Compound; Symmetry; Method; Volume [Å³/atom]; experiment
kesterite Cu2ZnGeS4; I-4; vdW-DF3-opt2; 19; -
zinc-blende BeSe; -; HSE06; 17; -
Heusler SnCuRh2; Fm-3m; r²SCAN+rVV10; 14; volume = 14.51 Å³/atom (diffraction)
L10 AlTi; -; rVV10; 16; -